FeNiB (iron nickel boride), (010)-cut slab, about 8 Å thick ({100} on the underlying tetragonal axes), with Pd for the outermost Fe; r2SCAN; net moment: 0.59 μB per atom
MoFe2B4 (Immm); PBE; net moment: 0.21 μB per atom
AlB2-type CrB2, (11-20) surface, 5.9 Å film; LDA; net moment: 0.12 μB per atom
rhombohedral TiIn3O6 (titanium indium oxide) (R3, no. 146); HSE06; net moment: 0.05 μB per atom
orthorhombic Fe2CoNiB2 (iron cobalt nickel boride) (Fmm2, no. 42); r2SCAN; net moment: 1.02 μB per atom
CsCl-type FeAl, (110) surface, 10.3 Å film; LDA; net moment: 0.55 μB per atom
L10 NiPt, (110) surface, 11.5 Å film; PBE; net moment: 0.54 μB per atom
cubic BeFeCo2 intermetallic (Fm-3m, no. 225); PBEsol; net moment: 1.15 μB per atom
Ni (Fm-3m); r2SCAN; net moment: 0.74 μB per atom [observed: saturation moment per atom = 0.606 μB (fcc, 0 K)]
cubic Co3Cu intermetallic (Pm-3m, no. 221); PW91; net moment: 1.29 μB per atom
monoclinic FeCoB2 (iron cobalt boride) (P21/m, no. 11), (010) surface, 6.0 Å film; PBE; net moment: 0.28 μB per atom
hcp Co (P63/mmc), (0001) surface, 17.8 Å film; WC; net moment: 1.59 μB per atom
GdGaO3 (C2/m), (001) surface, 5.8 Å film; PBEsol; net moment: 1.40 μB per atom
tetragonal CuCrTe2 (copper chromium telluride) (P-4m2, no. 115); rev-vdW-DF2; net moment: 0.75 μB per atom
RhCo4 (I4/m), (110) surface, 4.0 Å film; PBEsol; net moment: 1.64 μB per atom
trigonal CoCu intermetallic (P-3m1, no. 164), (10-10) surface, 6.5 Å film; PBEsol; net moment: 0.83 μB per atom
NiAs-type CrTe (P63/mmc), (11-20) surface, 8.1 Å film; r2SCAN; net moment: 2.00 μB per atom
rhombohedral NiClI (R3m, no. 160), atomically thin sheet, 3 layers; r²SCAN+rVV10; net moment: 0.66 μB per atom
hexagonal Co4CuAg3 intermetallic (P-6m2, no. 187); LDA; net moment: 0.81 μB per atom
NiAs-type CrSb (P63/mmc), (11-20) surface, 6.0 Å film; PBE; net moment: 1.52 μB per atom
monoclinic IrCo2 intermetallic (C2/c, no. 15), (001) surface, 10.4 Å film; PBEsol; net moment: 1.26 μB per atom
HfNi4As2 (hafnium nickel arsenide), (001)-cut slab, about 8 Å thick (on the ordered crystal's own axes), with Fe for the outermost Ni; revPBE; net moment: 0.82 μB per atom
tetragonal HfWFe2 intermetallic (P4/mmm, no. 123), (110) surface, 8.5 Å film; PBEsol (remark: doubtful); net moment: 0.13 μB per atom
orthorhombic Mn3Cu3Sn2 intermetallic (Amm2, no. 38); AM05; net moment: 1.06 μB per atom
monoclinic TiCrFe2S4 (titanium chromium iron sulfide) (P2/m, no. 10); PBE; net moment: 1.00 μB per atom
orthorhombic CdAlCrS4 (cadmium aluminum chromium sulfide) (Imma, no. 74); r²SCAN+rVV10; net moment: 0.43 μB per atom
L10 NiFe (P4/mmm); PBE; net moment: 1.62 μB per atom [observed: Fe0.5Ni0.5 (alloy, Fm-3m): saturation moment per atom = 1.65 μB (magnetisation)]
orthorhombic RhCoNiAl3 intermetallic (Immm, no. 71); LDA; net moment: 0.00 μB per atom
MoO2 (molybdenum oxide), (100)-cut slab, about 9 Å thick; PBEsol (remark: doubtful: the run may have ended in a false, metastable or unconverged electronic or spin state); net moment: 0.27 μB per atom
B2 CoFe, (110) surface, 5.9 Å film; PBEsol; net moment: 2.23 μB per atom
hexagonal PrH3O3; PBE; net moment: 0.29 μB per atom
orthorhombic CrMn2Se3 (chromium manganese selenide) (Immm, no. 71), (100) surface, 7.4 Å film; PBEsol; net moment: 2.18 μB per atom